Calculated properties

With PET-OMat-S (machine-learned potential), we obtain for orthorhombic AlLa₂Si₂ (Immm) a lowest q = 0 optical phonon frequency ν_opt (minus sign if imaginary) of 69.91 1/cm.
With DFT-PBEsol, we obtain for rhombohedral Al₂In₂NSb₃ (R3m) a heat of formation of 0.11 eV per atom.
With DFT-PBEsol, we obtain for CsKAg2O4 (C2) an εs of 6.9.
Calculations on rhombohedral ordered Mg₀.₅Cd₀.₅O (R3m) with DFT-PBEsol (remark: doubtful) yield an εs of 8.7.
Calculations on Mo2Pb3Sb (Fmm2) (on the lattice of Mo2Sn3Sb) with hybrid DFT (HSE06) yield a lowest q = 0 optical phonon frequency ν_opt (minus sign if imaginary) of 85.00 1/cm.
Calculations on trigonal BaSi₂ (P-3m1) (+1.5% biaxial strain in the (10-10) plane, other dimensions held) with hybrid DFT (HSE06) (remark: without LO-TO splitting) yield a highest optical phonon frequency at Γ of 401 1/cm. In experiments on BaSi2 (orthorhombic, Pnma), the highest zone-centre phonon is 486 cm⁻¹ (film, Raman microscopy).
Calculations on monoclinic Be₂PbSe₄Zn (Pm) with DFT-PBEsol (remark: without LO-TO splitting) yield a highest optical phonon frequency at Γ of 480 1/cm.
With HSEsol, we obtain for cubic CuGaMgPd (F-43m) (on the lattice of MgPdCuSi) a theoretical band gap Eg of 0.00 eV.
Calculations on orthorhombic AgInSe₂ (Pmn2₁) with HISS (remark: doubtful) yield a theoretical band gap Eg of 0.23 eV. When AgInSe2 (chalcopyrite, I-42d) is measured, the band gap is 1.24 eV.
Calculations on L12 Pd₃Ti with optPBE-vdW yield a V/N of 15.2 Å³ per atom. Experimentally, it has a volume of 13.94 Å³/atom (diffraction).
Calculations on orthorhombic As₄Mo₂TaW (Pmm2) with AM05 yield a density of states within about 0.2 eV of the Fermi energy of 0.523 states/eV per atom.
With hybrid DFT (HSE06), we obtain for Mo3Pt (P2/m) a V/N of 15.3 Å³ per atom. In the lab, Mo3Pt (Pm-3n) shows a volume of 15.50 Å³/atom (diffraction).
With HISS, we obtain for Ti6Hf2NbIn3 (Cmmm) a theoretical band gap Eg of 0.00 eV.
With AFQMC, we obtain for tetragonal AlLiO₂ (I-42d) a cohesive energy of the solid of 5.683 eV per atom.
With r2SCAN+SOC, we obtain for rock-salt CsF (Fm-3m) (+0.75% biaxial strain in the (001) plane) a theoretical Eg^dir of 6.144 eV.
With LDA (VWN), we obtain for NbCoNiSi2 (F222) (remark: doubtful: it includes the strain energy of another functional's geometry) a NbNi₂Si₂–NbCo₂Si₂ mixing energy (I4/mmm endmembers as reference) of 14.11 meV atom⁻¹.
Calculations on hexagonal InZn₆Zr₂ (P6/mmm) with SG4 yield a V/N of 17.0 Å³ per atom.
Calculations on Rb2Be2Br5Cl (Cm) with evGW@r2SCAN yield a theoretical band gap Eg of 7.59 eV.
With r2SCAN+rVV10, we obtain for rhombohedral SSe₄SnZn₄ (R3m) a heat of formation of -0.69 eV per atom.
Calculations on V5Sn (Cmmm) with PET-OMat-S (machine-learned potential) yield a bulk modulus of 164 GPa.
With DFT-PBEsol, we obtain for monoclinic NbO₆SnTa (Cm) (+0.5% biaxial strain in the (001) plane) a theoretical Eg^dir of 2.237 eV.
With DFT-PBEsol, we obtain for trigonal C₂GeMo (P3m1) (on the lattice of MoSiC2) a theoretical band gap Eg of 0.00 eV.
With hybrid DFT (HSE06), we obtain for trigonal CNSi₂Zr₄ (P-3m1) (-1.5% biaxial strain in the (0001) plane) a V/N of 15.3 Å³ per atom.
With hybrid DFT (HSE06), we obtain for La3Zn2Al (P4/mmm) (remark: doubtful: it includes the strain energy of another functional's geometry) a heat of formation of -0.37 eV per atom.